Simulation summary

C$_{33}$H$_{20}$ in No. 82 was studied in r2SCAN+rVV10 shifted to the HSE06 gap, where its RI (long-wavelength limit) equals 1.85, its optical dielectric constant equals 3.43, its 589 nm refractive index equals 1.92, its static electronic birefringence equals 0.044, its Δn(589 nm) equals 0.050 and its Abbe coefficient equals 16.
LiFe6Ge4 in R-3m was studied in DFT-r2SCAN, where its cell volume per atom equals 13 Å^3/atom. Experiment gives it a volume of 13.13 Å³/atom (diffraction).
ZnCrF$_{5}$ in No. 15 was studied in r2SCAN+U, where its band gap pressure coefficient equals 15.9 meV/GPa, its computed bandgap volume deformation potential α$_{V}$ equals -1.22 eV, its computed change in the smallest direct energy gap per unit volumetric strain equals -1.22 eV, its d(log moment)/d(log volume) equals 0.03 and its incompressibility K equals 76.8 GPa.
Mn5Ga3Ge2 in Cmcm was studied in DFT-r2SCAN, where its elastic stiffness constant C$_{44}$ equals 55.2 GPa, its elastic stiffness constant C$_{55}$ equals 66.7 GPa and its elastic stiffness constant C$_{66}$ equals 43.7 GPa.
MgCl$_{2}$·2H$_{2}$O in No. 12 was studied in r2SCAN+rVV10, where its electron effective mass m* equals 0.42 mₑ.
ScNb$_{2}$Ge$_{2}$ in No. 127 was studied in DFT-r2SCAN, where its ε$_{2}$^inter(0.5 eV) equals 18, its ε$_{2}$^inter(0.75 eV) equals 18, its ε$_{2}$^inter(1 eV) equals 18, its ε$_{2}$^inter(1.25 eV) equals 35, its ε$_{2}$^inter(1.5 eV) equals 30 and its ε$_{2}$^inter(2 eV) equals 22.
C$_{14}$H$_{14}$CdO$_{8}$ in No. 2 was studied in DFT-HSE06, where its computed energy gap equals 3.9 eV.
ClO2 in Pbca was studied in r2SCAN+rVV10, where its per-atom electron population of the occupied Cl(3p) states equals 2.9, its Cl 3p-band center vs. VBM (occupied states) equals -7.02 eV, its per-atom electron population of the occupied O(2p) states equals 4.4 and its O 2p-band center vs. VBM (occupied states) equals -4.30 eV.
LiGa(SeO$_{4}$)$_{2}$ in No. 12 was studied in DFT-HSE06, where its computed direct band gap equals 4.72 eV and its computed band-gap energy (incl. SOC) equals 4.63 eV.
La$_{6}$N$_{5}$F in No. 12 was studied in DFT-r2SCAN, where its Re(ε) at 633 nm equals 2.7 and its imaginary permittivity ε″ at 633 nm equals 0.75.
ZrIr$_{6}$Si$_{4}$ in No. 187 was studied in DFT-r2SCAN, where its Re(ε) at 633 nm equals 13 and its imaginary permittivity ε″ at 633 nm equals 22.
Within DFT-r2SCAN, ScHf3N2 in P-3m1 is found to have a modulus of elasticity in shear of 76.2 GPa, a Young's modulus of elasticity of 197 GPa, a Poisson's ratio ν of 0.29, a density of 10.8 g cm⁻³, an incompressibility K of 158 GPa and an A$_{U}$ of 2.8.
Within DFT-r2SCAN, ScPdAl in No. 62 is found to have a Drude plasma energy ħΩ_p of 3.77 eV, a Fermi velocity v$_{F}$ (rms) of 4.66 ×10⁵ m/s, a resistivity–mean free path product (ρλ) of 17.4 ×10⁻¹⁶ Ω m², an ω$_{p}$,min of 2.76 eV, a maximum Drude plasma frequency of 4.26 eV and a ρλ along the most favorable axis of 14.4 ×10⁻¹⁶ Ω m².
C$_{13}$H$_{15}$NO$_{6}$ in No. 4 was studied in r2SCAN+rVV10, where its formation enthalpy equals -0.3 eV atom⁻¹.
Within r2SCAN shifted to the HSE06 gap, Na$_{2}$PtH$_{8}$ in No. 12 is found to have an optical absorption edge at 1 μm⁻¹ (direct transitions only) of 5.69 eV, a computed E$_{onset}$ − E$_{g}$ of 0.17 eV, an optical absorption edge at 10 μm⁻¹ (direct transitions only) of 5.76 eV, an absorption coefficient at 589 nm from direct transitions of 0.00 per μm and an ideal PCE at 0.5 μm absorber thickness (direct transitions only) of 0.0 %.
Within r2SCAN with spin–orbit coupling, PdCrF$_{6}$ in No. 2 is found to have a MAE density of 0.28 MJ/m³ and a magnetic anisotropy energy (MAE) of 0.085 meV per magnetic atom.
Within DFT-r2SCAN, Y$_{2}$FeNi$_{3}$Ge$_{4}$ in No. 115 is found to have a mean Bader charge on yttrium atoms of 1.74 e, a mean Bader charge on iron atoms of 0.14 e, a mean Bader charge on nickel atoms of -0.56 e and a mean Bader charge on germanium atoms of -0.49 e.
Within DFT-r2SCAN, SrAgGaSn$_{2}$ in No. 119 is found to have a reflectivity for light of wavelength 450 nm of 56 %, a reflectivity for light of wavelength 550 nm of 58 %, a reflectivity for light of wavelength 633 nm of 55 % and a reflectivity for light of wavelength 650 nm of 55 %.
Rb$_{2}$TlYF$_{6}$ in No. 14 was studied in DFT-r2SCAN, where its mean Bader charge on rubidium atoms equals 0.91 e, its mean Bader charge on thallium atoms equals 0.88 e, its mean Bader charge on yttrium atoms equals 2.36 e and its mean Bader charge on fluorine atoms equals -0.84 e.
Within DFT-HSE06, MgAu$_{2}$HF$_{11}$ in No. 14 is found to have a computed direct band gap of 4.09 eV, a computed band-gap energy (incl. SOC) of 3.92 eV and a computed SOC-corrected minimum direct gap of 3.92 eV.
Rb$_{2}$Sn$_{3}$Cl$_{8}$ in No. 12 was studied in r2SCAN+rVV10, where its m$_{e}$*[010] equals 0.61 mₑ, its electron effective mass at 3° from the c axis equals 0.80 mₑ and its electron effective mass at 3° from the normal to the bc plane equals 1.9 mₑ.
Within DFT-r2SCAN, Sc$_{3}$Ag$_{2}$Ga$_{4}$ in No. 12 is found to have a reflection dip wavelength λ$_{dip}$ of 420 nm and a reflectance R(λ$_{dip}$) of 46 %.
Within DFT-r2SCAN, BaCa$_{2}$PbCl$_{8}$ in No. 10 is found to have a r2SCAN E$_{g}$ w/o SOC of 4.75 eV.
Within r2SCAN+rVV10, AgBi3 in Imm2 is found to have a mean Bader charge on silver atoms of -0.15 e and a mean Bader charge on bismuth atoms of 0.05 e.